Computed values

Zn2Hg6SeSTe6 [R3m]; PET-OMat-S (machine-learned potential); min. optical phonon freq. at Γ (imag. as negative): 12.38 cm⁻¹
ordered Ta<sub>0.25</sub>Nb<sub>0.75</sub>O<sub>2</sub> [P2/m]; SevenNet-0 (machine-learned potential); bulk modulus K: 198 GPa
InGaSb2 [P3m1]; DFT (PBEsol); bulk modulus K: 46 GPa
NaY<sub>2</sub>ScS<sub>4</sub> [C2/m], -1.5% [010] uniaxial strain; DFT (PBE); elastic strain energy: 1.573 meV atom⁻¹; applied uniaxial stress (σ > 0 for tension): -1.593 GPa
SnCdTe<sub>2</sub> [R-3m], [0001], [11-20] shear strain component = +1.12%; DFT (PBEsol); density of states N(E) averaged over approximately E<sub>F</sub> ± 0.2 eV: 0.275 states/eV per atom; ⟨v<sub>F</sub>⟩: 6.534 10⁵ m/s; elastic strain energy: 0.302 meV atom⁻¹; shearing stress: 0.295 GPa
Ru<sub>2</sub>Pd<sub>5</sub>Ge<sub>2</sub>Si<sub>2</sub> [P3m1]; WC (remark: doubtful: it includes the strain energy of another functional's geometry); E<sub>form</sub>: -0.32 eV/atom
ordered Cd<sub>1.5</sub>Zn<sub>1.5</sub>CTe [Cmm2], (001) biaxial strain, ε = +1.2%; DFT (PBE); lattice parameter a: 7.321 angstrom; b: 8.426 angstrom; lattice constant c: 6.832 angstrom; mass density: 6.403 g/cc; average distance from each atom to its closest neighbor: 2.327 angstrom; smallest first-neighbour distance of tellurium: 2.834 angstrom
SnBr4 [P21/c]; r2SCAN+D3(BJ); average volume per atom: 36.4 Å3/atom [expt.: volume = 38.96 Å³/atom (diffraction)]
PdSiAs [F-43m]; r2SCAN meta-GGA; average volume per atom: 17.7 Å3/atom
ordered MoS<sub>0.75</sub>Se<sub>0.5</sub>Te<sub>0.75</sub> [Pm], (001) biaxial strain, ε = +3%; PBE+D3(BJ) (remark: doubtful); effective mass of electrons: 0.61 m0
GeSi<sub>5</sub>C<sub>6</sub> [P31m], keeping the SnSi<sub>5</sub>C<sub>6</sub> lattice; DFT (PBEsol); average distance from each atom to its closest neighbor: 1.923 angstrom; mean Ge-site bond distance (CN = 4): 2.003 angstrom
ordered W<sub>0.5</sub>Mo<sub>0.5</sub>O<sub>2</sub> [P-6m2]; GW (G0W0@PBEsol); theoretical minimum direct band gap: 2.094 eV
ordered HgSe<sub>0.5</sub>Te<sub>0.5</sub> [P3m1]; DFT (PBE) (remark: doubtful: it includes the strain energy of another functional's geometry); E<sub>form</sub>: -0.13 eV/atom
GeBiSbSe<sub>4</sub>, 2D form, isotropic in-plane strain of +2.4%; PET-OMat-S (machine-learned potential); elastic strain energy: 5.854 meV atom⁻¹; average in-plane stress (tensile positive): 1.865 N/m
ordered Ga<sub>0.5</sub>Al<sub>0.5</sub>As<sub>0.5</sub>Sb<sub>0.5</sub> [P3m1], -1.6% [0001] uniaxial strain; DFT-LDA; elastic strain energy: 2.539 meV atom⁻¹; applied uniaxial stress (σ > 0 for tension): -2.053 GPa
KMgBi [P4/nmm]; GW (G0W0@PBE); theoretical band gap: 0.85 eV [expt.: band gap = 0.02 eV (single crystal, 5.2 K, scanning tunnelling spectroscopy)]